## barium calcium tungsten oxide [No. 87]
DFT-PBEsol results
cell volume per atom: 14.6 Å³ per atom
measured: volume = 14.81 Å³/atom (diffraction)

## LuInGa2O6 [P-3m1], -2% biaxial strain in the (0001) plane
PET-OMat-S (machine-learned potential) results
cell volume per atom: 11.9 Å³ per atom

## Fe2Co2Pd3Ni [P2/m]
EAM (force field) results
G_Hill: 53.61 GPa
polycrystalline Young's modulus (Hill): 145.5 GPa
isotropic Poisson ratio (VRH): 0.357
v_L (polycrystal): 4.946 km/s
speed of sound (shear waves, polycrystal): 2.332 km/s
Θ_D (elastic): 334.1 K

## In4AlNAs4 [No. 8]
DFT-r2SCAN results
density: 5.585 g/cm^3
mean nearest-neighbour distance: 2.408 Å
a: 13.67 Å
b: 4.029 Å
cell length c: 10.08 Å
cell angle beta (conventional cell): 121.0 °

## GaAlO3 [Pnma]
HSE06@PBE results
computed direct gap E_g,dir: 4.465 eV
measured: GaAlO3 (alloy, R-3c): band gap = 6.45 eV (film, XPS energy-loss onset)

## ReSTe [No. 160]
PBE+D3(BJ) results
frequency of the lowest Γ-point optical mode (negative values denote imaginary frequencies): 104.6 1/cm

## hcp lanthanum metal [No. 194], ε_[11-20] = -1.2%, uniaxial
DFT-PBEsol results
a: 3.647 Å
cell length c: 5.988 Å
density: 6.729 g/cm^3
average transverse strain: 0.315 %
measured: unstrained La (hexagonal, P63/mmc): density = 6.2 g/cm³

## HfNb3S8 [No. 164]
DFT-r2SCAN results
computed band gap: 0.00 eV

## VSnS4, 2D sheet, strained +1.5% along both in-plane axes
DFT-PBEsol results
electron work function: 6.01 eV

## ordered MoS0.5Se0.5Te [No. 187], P-6m2 configuration, 14% heteroatomic pairs
PET-OMat-S (machine-learned potential) results
remark: doubtful: it includes the strain energy of another functional's geometry
heat of formation: -0.48 eV/atom

## body-centered cubic molybdenum, under 9 GPa
DFT-r2SCAN results
cell volume per atom: 15.2 Å³ per atom
measured: Mo (Im-3m) at ambient pressure: volume = 15.59 Å³/atom (diffraction)

## LuYO3 [No. 156]
DFT-PBEsol results
cell volume per atom: 12.7 Å³ per atom